α-Na2PtO3 (C2/c): calculated and measured properties

Volume
- calculated, the RPA on the volume (on PBEsol's orbitals): 11.31 Å³/atom
- calculated, r2SCAN: 11.18 Å³/atom
- experiment: 11.23 Å³/atom (diffraction)